DFT results

CaB₆O₄N₄ in No. 60 by HSE06 => theoretical minimum vertical gap between the valence and conduction bands 6.06 eV, crystallographic density Dx 2.48 g/cm3, signed distance to the hull of all other phases (positive above) 30 meV/atom
LiPtAsO5 in P-1 by HSE06 => theoretical minimum vertical gap between the valence and conduction bands 3.78 eV
AgGeSbSe3 in Cc by HSEsol => theoretical minimum vertical gap between the valence and conduction bands 1.26 eV, crystallographic density Dx 6.19 g/cm3, signed distance to the hull of all other phases (positive above) 24 meV/atom
chalcopyrite silver aluminium diselenide in No. 122 by HSE06 => theoretical minimum vertical gap between the valence and conduction bands 2.34 eV, theoretical electronic band gap Eg with SOC included 2.29 eV [expt.: band gap 2.7 eV (powder, diffuse reflectance), band gap 2.55 eV (chalcopyrite)]
LiYMgMoN₄ in No. 7 by HSE06 => theoretical minimum vertical gap between the valence and conduction bands 3.81 eV, theoretical electronic band gap Eg with SOC included 3.61 eV
tetragonal cadmium diphosphide by HSE06 => theoretical minimum vertical gap between the valence and conduction bands 2.30 eV [expt.: band gap 2.02 eV (single crystal, 293 K)]
CuGe2O5 in Pmc21 by HSE06 => theoretical minimum vertical gap between the valence and conduction bands 4.19 eV, crystallographic density Dx 4.21 g/cm3, signed distance to the hull of all other phases (positive above) 33 meV/atom
Ag3Ir7S12 in C2/m by HSE06 => theoretical minimum vertical gap between the valence and conduction bands 1.83 eV, theoretical electronic band gap Eg with SOC included 1.74 eV, crystallographic density Dx 8.36 g/cm3, signed distance to the hull of all other phases (positive above) 74 meV/atom
KBa₃VSb₄ in No. 218 by HSE06 => theoretical minimum vertical gap between the valence and conduction bands 1.10 eV
ZnGa₂SnP₄ in No. 7 by HSE06+D3 => theoretical minimum vertical gap between the valence and conduction bands 1.90 eV, theoretical electronic band gap Eg with SOC included 1.76 eV, crystallographic density Dx 4.47 g/cm3, signed distance to the hull of all other phases (positive above) 13 meV/atom
MgZn₂O₃ in No. 44 by HSE06 => theoretical minimum vertical gap between the valence and conduction bands 3.21 eV [expt.: MgZn2O3 (alloy, P63mc): band gap 3.99 eV (film, optical transmission)]
PbBe15O16 in P3 by HSE06 => theoretical minimum vertical gap between the valence and conduction bands 5.22 eV
CaIn2O4 in Fd-3m by r2SCANh => theoretical minimum vertical gap between the valence and conduction bands 3.45 eV, crystallographic density Dx 5.59 g/cm3, signed distance to the hull of all other phases (positive above) 16 meV/atom [expt.: CaIn2O4 (orthorhombic, Pnma): band gap 3.88 eV (powder, diffuse reflectance)]
garnet Li₃Sm₃Te₂O₁₂ by r2SCANh (remark: 4f levels left out) => theoretical minimum vertical gap between the valence and conduction bands 5.24 eV
LiSiBS₄ in No. 82 by HSE06 => theoretical minimum vertical gap between the valence and conduction bands 4.06 eV
AgBiGe₂Se₄ in No. 8 by HSE06 => theoretical minimum vertical gap between the valence and conduction bands 0.98 eV
rutile tin(IV) oxide in No. 136 by HSE06 => theoretical minimum vertical gap between the valence and conduction bands 2.93 eV, theoretical electronic band gap Eg with SOC included 2.93 eV, crystallographic density Dx 6.94 g/cm3, signed distance to the hull of all other phases (positive above) -458 meV/atom [expt.: band gap 3.6 eV (bulk), band gap 3.6 eV (n-type), density 6.95 g/cm³ (cassiterite, single crystal)]
Ga₂Ge₃Se in No. 119 by HSE06 => theoretical minimum vertical gap between the valence and conduction bands 0.34 eV
Li₂MoSiN₄ in No. 82 by HSE06 => theoretical minimum vertical gap between the valence and conduction bands 3.24 eV, theoretical electronic band gap Eg with SOC included 3.11 eV
Tm₁₅H₄O₁₅F₁₁ in No. 156 by HSE06 (remark: 4f levels left out) => theoretical minimum vertical gap between the valence and conduction bands 4.80 eV, theoretical electronic band gap Eg with SOC included 3.81 eV
La₂BeO₄ in No. 62 by HSEsol => theoretical minimum vertical gap between the valence and conduction bands 5.14 eV, crystallographic density Dx 5.61 g/cm3, signed distance to the hull of all other phases (positive above) 26 meV/atom
Ga₄Sb₃As in No. 121 by r2SCAN => theoretical minimum vertical gap between the valence and conduction bands 0.43 eV [expt.: GaAs0.25Sb0.75 (alloy, F-43m): band gap 0.68 eV (polycrystal, 300 K, optical)]
Cu₂SO₄ (dicopper sulfate) in No. 70 by r2SCAN+U => theoretical minimum vertical gap between the valence and conduction bands 2.00 eV
SnTe3O8 in Ia-3 by HSE06 => theoretical minimum vertical gap between the valence and conduction bands 4.65 eV